hybrid DFT (HSE06) run on Ba2PtGa (R3m) (remark: doubtful) finished: mean Fermi velocity = 2.922 10⁵ m/s
vdW-DF run on orthorhombic intermetallic Pd3Ag2Sn (Cmmm, #65), (010) face, 18.4 Å film finished: work function = 4.3 eV
DFT-LDA run on monoclinic Cd5Zn2S7 (cadmium zinc sulfide) (Cm, #8), neutral cadmium vacancy (site 3 of 5), 28-atom cell, from the pure elements (remark: doubtful: it includes the strain energy of another functional's geometry) finished: defect formation energy = 4.1 eV
hybrid DFT (HSE06) run on orthorhombic intermetallic RhSn4 (Ccce, #68), (110) face, 8.3 Å film finished: calculated band gap = 0.0 eV
r2SCAN+D3(BJ) run on hexagonal intermetallic Mg6ZnIn2 (P-62m, #189) finished: density of states within about 0.4 eV of the Fermi level = 0.363 states/eV per atom
DFT (r2SCAN) run on orthorhombic intermetallic Ti3Pd4Al (Pmma, #51) finished: lattice constant a = 9.103 Å, lattice constant b = 5.703 Å, lattice constant c = 4.706 Å
hybrid DFT (HSE06) run on orthorhombic intermetallic Ir4ZnSn7 (Amm2, #38), middle pair (remark: doubtful: it includes the strain energy of another functional's geometry) finished: interaction energy of the pair (negative for attraction) = -0.021 eV
revTPSS run on monoclinic ordered WSe0.5Te1.5 (P21/m, #11), atomically thin sheet, 1 layer finished: calculated band gap = 1.2 eV
BEEF-vdW run on orthorhombic Zr2AlSi2 (zirconium aluminum silicide) (Immm, #71), (100) face, 5.8 Å film finished: work function = 4.4 eV
WC run on rhombohedral CuInS2 (copper indium sulfide) (R3m, #160) finished: calculated gap between filled and empty levels = 0.000 eV
HSE12s run on wolframite-type NbO4Sc (P2/c, #13), (110) face, 7.3 Å film finished: calculated smallest direct gap = 4.759 eV; vs experiment: bulk NbO4Sc (monoclinic wolframite-type, P2/c): band gap 4.8 eV (powder, UV-vis diffuse reflectance)
TM run on monoclinic Cu2GeS2Se (Cc, #9) (remark: doubtful: it includes the strain energy of another functional's geometry) finished: energy of formation = -0.2 eV/atom